MnAg2Sn (Fm-3m) | PBEsol (remark: without LO-TO splitting) | top optical phonon: 147 cm⁻¹
GaS, ultrathin sheet | PBEsol (remark: without LO-TO splitting) | top optical phonon: 361 cm⁻¹
AuNi4Mn2Si (R-3m) | SevenNet-l3i5 (machine-learned potential) (remark: without LO-TO splitting) | top optical phonon: 332 cm⁻¹
Al2In4P5Sb (Pm) | PET-OMAD-S (machine-learned potential) (remark: without LO-TO splitting) | top optical phonon: 417 cm⁻¹
RbBiO2 (C2/c) | PET-OMAD-S (machine-learned potential) (remark: without LO-TO splitting) | top optical phonon: 519 cm⁻¹
ZrPbO3 (P4mm) | PBE (remark: without LO-TO splitting) | top optical phonon: 536 cm⁻¹
rutile TiO2, +0.5% (001) biaxial strain | MACE-MPA-0 (machine-learned potential) (remark: without LO-TO splitting) | top optical phonon: 751 cm⁻¹ [expt.: unstrained TiO2 (rutile, P42/mnm): highest zone-centre phonon = 826 cm⁻¹ (Raman-active B2g mode)]
4H-SiC (P6_3mc), +0.8% axial strain in the [1-100] direction | PBEsol (remark: without LO-TO splitting) | top optical phonon: 905 cm⁻¹ [expt.: unstrained SiC (3C (zinc blende), F-43m): highest zone-centre phonon = 797.5 cm⁻¹ (292 K, FTIR reflectance)]
ZrHfSn2O6 (P4/mmm) | PBEsol (remark: without LO-TO splitting) | top optical phonon: 769 cm⁻¹
ordered Sn0.375Si0.625 (R3m) | SevenNet-0 (machine-learned potential) (remark: without LO-TO splitting) | top optical phonon: 414 cm⁻¹
ordered Si0.5Ge0.5 (P3m1), -1.5% axial strain in the [1-100] direction | PBE (remark: without LO-TO splitting) | top optical phonon: 464 cm⁻¹ [expt.: Si0.5Ge0.5 (diamond-type random alloy, Fd-3m): highest zone-centre phonon = 490 cm⁻¹ (film, 300 K, Raman scattering)]
hexagonal-diamond Ge (P6_3/mmc) | GFN1-xTB (tight binding) (remark: without LO-TO splitting) | top optical phonon: 232 cm⁻¹ [expt.: highest zone-centre phonon = 299 cm⁻¹ (4-layer polytype, powder, Raman)]
VAlO4 (Cmmm) | MACE-MPA-0+D3(BJ) (machine-learned potential) (remark: without LO-TO splitting) | top optical phonon: 768 cm⁻¹
SnIn (P6_3/mmc), +1% (11-20) biaxial strain | PBE+D3(BJ) (remark: without LO-TO splitting) | top optical phonon: 123 cm⁻¹
2H-GaSb | WC (remark: without LO-TO splitting) | top optical phonon: 224 cm⁻¹ [expt.: GaSb (zinc blende, F-43m): highest zone-centre phonon = 225.6 cm⁻¹ (Raman scattering)]
AlGaAsSb (R3m) | SevenNet-l3i5+D3(BJ) (machine-learned potential) (remark: without LO-TO splitting) | top optical phonon: 312 cm⁻¹
KScO2 (R-3m), -1.5% uniaxial strain along [1-100] | PBEsol (remark: without LO-TO splitting) | top optical phonon: 526 cm⁻¹
Ta2Nb2AsBi3 (C2) | PET-OMAD-S (machine-learned potential) (remark: without LO-TO splitting) | top optical phonon: 241 cm⁻¹
Ni2CoWSi8 (P2/m) | SevenNet-l3i5 (machine-learned potential) (remark: without LO-TO splitting) | top optical phonon: 401 cm⁻¹
SnSSe, ultrathin sheet, keeping the WSSe lattice | PET-OMAD-S (machine-learned potential) (remark: without LO-TO splitting) | top optical phonon: 345 cm⁻¹
ordered In0.5Ga0.5Sb (P3m1), -1% axial strain in the [11-20] direction | PET-OMAD-S (machine-learned potential) (remark: without LO-TO splitting) | top optical phonon: 200 cm⁻¹
SnHfSr2O6 (C2/m) | MACE-MPA-0 (machine-learned potential) (remark: without LO-TO splitting) | top optical phonon: 734 cm⁻¹
ordered Ta0.5Nb0.5Ru (P4/mmm), (001) in-plane biaxial strain of -3.6%, no out-of-plane cell relaxation | PET-OMat-S (machine-learned potential) (remark: without LO-TO splitting) | top optical phonon: 215 cm⁻¹
Al8CuCo6Pt (Pmmm) | SevenNet-l3i5 (machine-learned potential) (remark: without LO-TO splitting) | top optical phonon: 394 cm⁻¹
FeNi (Pm-3m) | SevenNet-l3i5 (machine-learned potential) (remark: without LO-TO splitting) | top optical phonon: 253 cm⁻¹
cubic BiLi3 (Fm-3m), +2.4% (001) biaxial strain | CHGNet 0.3.0 (machine-learned potential) (remark: without LO-TO splitting) | top optical phonon: 287 cm⁻¹
AlScO3 (R32) | PBE (remark: without LO-TO splitting) | top optical phonon: 659 cm⁻¹
Sb2SeTe2, ultrathin sheet, in-plane strain: +0.5%, biaxial | PET-MAD-S 1.6+D3(BJ) (machine-learned potential) (remark: without LO-TO splitting) | top optical phonon: 191 cm⁻¹
In2NS (R-3m) | PET-OMat-S (machine-learned potential) (remark: without LO-TO splitting) | top optical phonon: 206 cm⁻¹
CsRb3Cl2Br2 (I4/mmm) | SevenNet-0 (machine-learned potential) (remark: without LO-TO splitting) | top optical phonon: 97 cm⁻¹
ordered Sn0.1Ge0.9 (R3m) | GFN1-xTB (tight binding) (remark: without LO-TO splitting) | top optical phonon: 248 cm⁻¹
Fe8ReW3 (P3m1) | SevenNet-0 (machine-learned potential) (remark: without LO-TO splitting) | top optical phonon: 445 cm⁻¹